Computed values

formula	space group	case	theory	remark	result	measured
ordered MoS$_{1.5}$Se$_{0.5}$	R3m, rhombohedral	(0001) plane strained biaxially by -2%	PBE+D3(BJ)	-	volume 17.2 Å³/atom	-
Al$_2$TiO$_5$	Cmc2$_1$, orthorhombic	ε = +3% along [010], all other strain components zero	PBEsol	-	uniaxial stress, positive in tension 9.628 GPa	-
In2GaAlSb4	P-4m2	-	r2SCAN	-	lowest optical phonon at the zone centre (negative if imaginary) 34.03 cm⁻¹	-
LiSbBr4	-	sheet	LDA	doubtful	hole mass (harmonic mean over directions) 0.989 m_e	-
Sr2PbRuO6	I4/m	-	SCAN	-	calculated band gap 0.00 eV	-
GeYInSe4	I-4m2	-	PBEsol	-	calculated band gap 0.00 eV	-
Fe$_4$RhCo$_3$	P4/mmm, tetragonal	-3.6% (001) biaxial strain, out-of-plane dimension fixed	LDA	-	density of states within about 0.2 eV of the Fermi level 1.157 states/eV per atom; spin polarisation near the Fermi level -52.85 %; largest spin moment on one atom 2.554 μB	-
Ag$_3$SnP$_7$	P2$_1$/m, monoclinic	(001) plane strained biaxially by +3%	PBEsol	-	calculated band gap 0.52 eV	-
Sr$_2$AlBiO$_6$	P4/mmm, tetragonal	-	SevenNet-l3i5 (machine-learned potential)	without LO-TO splitting	top optical phonon 703 cm-1	-
RuCo$_2$Si$_3$	P4/mmm, tetragonal	-	r2SCAN	doubtful: it includes the strain energy of another functional's geometry	energy of formation -0.39 eV/atom	-
hcp Cu	-	(10$\bar{1}$0) plane strained biaxially by +0.75%	PBEsol	-	lattice constant c 4.152 Å; density 9.215 g/cm³; mean distance to the nearest neighbour 2.514 Å; shortest distance from Cu to its first shell of neighbours 2.514 Å; longest distance from Cu to its first shell of neighbours 2.542 Å; strain normal to the (10-10) plane -0.724 %	unstrained Cu (fcc, Fm-3m): density = 8.9 g/cm³
Mn$_3$NiN	P$\bar{4}$m2, tetragonal	-	AM05	-	density of states within about 0.4 eV of the Fermi level 0.964 states/eV per atom; largest spin moment on one atom 2.272 μB	-
CdAgPO4	Cmcm	-0.5% biaxial strain in the (001) plane	HSE06@PBE	-	calculated smallest direct gap 3.624 eV	-
cubic perovskite LaScO3	Pm-3m	-	PBE	-	volume 13.5 Å³/atom	LaScO3 (Pnma): volume = 13.31 Å³/atom (diffraction)
LaScAl$_2$N$_4$	R$\bar{3}$m, rhombohedral	-	PBEsol	doubtful	density of states within about 0.2 eV of the Fermi level 0.093 states/eV per atom	-
ordered Ta$_{0.5}$Nb$_{0.5}$P	Pmm2, orthorhombic	ε_[010] = +0.8%, uniaxial	PBE	doubtful	mean Fermi velocity 3.315 10⁵ m/s	-
CoAl$_2$	P$\bar{3}$m1, trigonal	-	PET-OMat-S (machine-learned potential)	-	shear modulus (Hill average) 51.20 GPa; Young's modulus (Hill average) 133.9 GPa; elastic constant C11 179.9 GPa; elastic constant C12 102.8 GPa; elastic constant C13 52.01 GPa; elastic constant C33 272.5 GPa	-
Ga$_4$Al$_4$As$_7$Sb	Pm, monoclinic	-	PBE+D4	-	hole mass (harmonic mean over directions) 0.144 m_e	-
VPtTe$_4$	P2/m, monoclinic	(001) plane strained biaxially by +1%	LDA	-	net moment 0.26 μB/atom	-
PbGeSbAs	R3m, rhombohedral	-	LDA	-	energy of formation 0.12 eV/atom	-
Li3MgV8O16	Cm	-	PBE+U	-	largest spin moment on one atom 1.940 μB	-
Mo$_2$Re$_2$S$_5$Se$_3$	Cm, monoclinic	-	PBE+D3(BJ)	-	density of states within about 0.4 eV of the Fermi level 0.426 states/eV per atom	-
trigonal Mg$_3$Bi$_2$	-	-	PET-OMAD-S (machine-learned potential)	-	volume 27.6 Å³/atom	-
TiMo$_2$N$_3$	P$\bar{3}$m1, trigonal	-	PET-OMat-S (machine-learned potential)	-	shear modulus (Hill average) 192.3 GPa; Young's modulus (Hill average) 478.8 GPa; elastic constant C11 492.3 GPa; elastic constant C12 170.9 GPa; elastic constant C13 215.2 GPa; elastic constant C33 673.4 GPa	-
InGaNBi	P3m1, trigonal	shear strain of +2.25% between the [11$\bar{2}$0] and [1$\bar{1}$00] directions	rev-vdW-DF2	-	density of states within about 0.2 eV of the Fermi level 0.201 states/eV per atom; mean Fermi velocity 9.488 10⁵ m/s; energy relative to the unstrained cell 0.933 meV/atom; shear stress 0.547 GPa	-
Hf$_4$Ta$_3$	Imm2, orthorhombic	-	PBE	-	energy of formation 0.19 eV/atom	-
BaMnF$_5$	P2$_1$2$_1$2$_1$, orthorhombic	-	PBE+U	-	lattice constant a 5.396 Å; lattice constant b 5.789 Å; lattice constant c 14.23 Å	a = 4.881, b = 5.811, c = 14.115 Å (diffraction, on the paper's own axes)
Sb$_2$Br$_2$ClI$_3$	-	nanosheet	MS2	doubtful	electron affinity 4.02 eV	-
cubic perovskite SrHfO$_3$	-	-	LDA	-	volume 13.5 Å³/atom	-
Mg$_2$HfTiO$_6$	Pmm2, orthorhombic	-	PBE	doubtful	hole mass (harmonic mean over directions) 1.641 m_e	-
SbGaS$_3$	R3c, rhombohedral	P = 0.5 GPa	PBEsol	-	calculated smallest direct gap 0.828 eV	-
In$_2$GaAlO$_6$	P$\bar{6}$m2, hexagonal	-	GW (G0W0@PBEsol)	-	calculated smallest direct gap 3.758 eV	-